{"formula": "Y₄SiGeS₂", "sg": "I-4m2", "xc": "DFT (PBEsol)", "lowest zone-center optical phonon frequency (negative if imaginary) [cm⁻¹]": 98.21, "e-ph resistivity at 300 K (I ∥ ab) [uOhm cm]": 33.55, "phonon-limited resistivity along the c axis at 300 K [uOhm cm]": 33.40, "e-ph coupling constant": 0.156, "electronic mean free path ℓ at 300 K [nm]": 13.59}
{"formula": "Cs₂Mg₂Si₂O₇", "sg": "P-31m", "xc": "DFT (PBEsol)", "remark": "without LO-TO splitting", "maximum zone-center phonon frequency (no LO-TO splitting) [cm⁻¹]": 845}
{"formula": "KTaO3", "sg": "Pm-3m", "lab value": "smallest direct gap = 4.35 eV (single crystal, spectroscopic ellipsometry)", "xc": "WC", "theoretical lowest direct bandgap [eV]": 2.705}
{"formula": "WRu5", "sg": "P-62m", "xc": "PET-OMAD-S (machine-learned potential)", "Hill shear modulus [GPa]": 156.9, "polycrystalline Young's modulus (Hill) [GPa]": 404.6, "elastic tensor component C11 [GPa]": 524.9, "elastic tensor component C12 [GPa]": 215.8, "elastic tensor component C13 [GPa]": 202.6, "elastic tensor component C33 [GPa]": 592.0}
{"formula": "L12 TiPd₃", "sg": "Pm-3m", "case": "-1% biaxial strain in the (001) plane", "lab value": "unstrained TiPd3 (Pm-3m): volume = 13.94 Å³/atom (diffraction)", "xc": "DFT (PBEsol)", "average volume per atom [Å^3/atom]": 14.3}
{"formula": "YRhH₆", "sg": "R-3m", "xc": "PET-OMAD-S (machine-learned potential)", "lowest zone-center optical phonon frequency (negative if imaginary) [cm⁻¹]": 29.23}
{"formula": "Cs2RhF5", "sg": "P4/mmm", "xc": "hybrid DFT (HSE06)", "Hill shear modulus [GPa]": 13.45, "polycrystalline Young's modulus (Hill) [GPa]": 34.01, "elastic tensor component C11 [GPa]": 34.36, "elastic tensor component C12 [GPa]": 7.82, "elastic tensor component C13 [GPa]": 12.03, "elastic tensor component C33 [GPa]": 117.4}
{"formula": "InGaAl₂Sb₄", "sg": "I-4", "xc": "DFT (PBEsol)", "average volume per atom [Å^3/atom]": 30.3}